First-principles data

1. LaInGa [P63/mmc]: GGA-PBEsol density of states within about 0.2 eV of the Fermi level 0.581 states/eV per atom
2. Mg6MnO8 [Fm-3m], -0.5% uniaxial strain along [001]: PBE0-1/3 net magnetic moment 0.2 μB per atom
3. NiAg2Mn2O6 [R-3]: PBEsol+SOC (remark: not the ground state) largest spin moment on one atom 2.761 μB, largest orbital moment on one atom, in size 0.132 μB
4. lanthanum palladium platinum silicide (La₄PdPt₃Si₄) [P1], C2 order: PET-OMat-S (machine-learned potential) volume 22 Å³ per atom
5. Y2TiNb3Ge4 [C222]: PET-OMat-S (machine-learned potential) shear modulus (Hill average) 46.22 GPa, Young's modulus (Hill average) 122.4 GPa, Poisson's ratio (Hill average) 0.324, longitudinal speed of sound in a polycrystal 5.134 km/s, transverse speed of sound in a polycrystal 2.622 km/s, elastic Debye temperature 324.2 K
6. intermetallic UIn₃ [Pm3̄m]: GGA-PBEsol (remark: not the ground state) volume 24 Å³ per atom [experiment: volume 24.35 Å³/atom (diffraction)]
7. intermetallic Ta₂W₃Nb₂ [R3̄m]: SCAN+rVV10 formation energy -0.1 eV per atom
8. Ti₂Mn₂Ir₂GaSi [C222], spins parallel: BLYP density of states within about 0.4 eV of the Fermi level 0.752 states/eV per atom, spin polarisation near the Fermi level -36.59 %, largest spin moment on one atom 0.410 μB